Compound & Space group & Case & observed & Theory & Volume per atom [A^3/atom] \\
\hline
TiTa3Co8 & P-4m2, no. 115 & biaxially strained by -1% in the (001) plane & - & GGA-PBEsol & 11.9 \\
LaZn & Pm-3m, no. 221 & - & volume 26.37 Å³/atom (diffraction) & r²SCAN & 26.5 \\
Sc2Ge2O5 & P-3m1, no. 164 & - & - & DFT-LDA & 12.4 \\
Sr4MoFe3O12 & P4/mmm, no. 123 & [100] axis strained uniaxially by -1.5% & - & PET-OMat-S (machine-learned potential) & 12.4 \\
rutile germanium oxide & - & under 2.5 GPa & GeO2 (P42/mnm) at ambient pressure: volume 9.26 Å³/atom (diffraction) & GGA-PBEsol & 9.3 \\
PbMg3S4 & R3m, no. 160 & - & - & PET-MAD-S 1.6+D3(BJ) (machine-learned potential) & 24.9 \\
SnNbO3 & Pm-3m, no. 221 & - & - & GGA-PBE & 13.5 \\
gold & - & - & volume 16.88 Å³/atom (293 K, diffraction) & DFT-LDA & 16.8 \\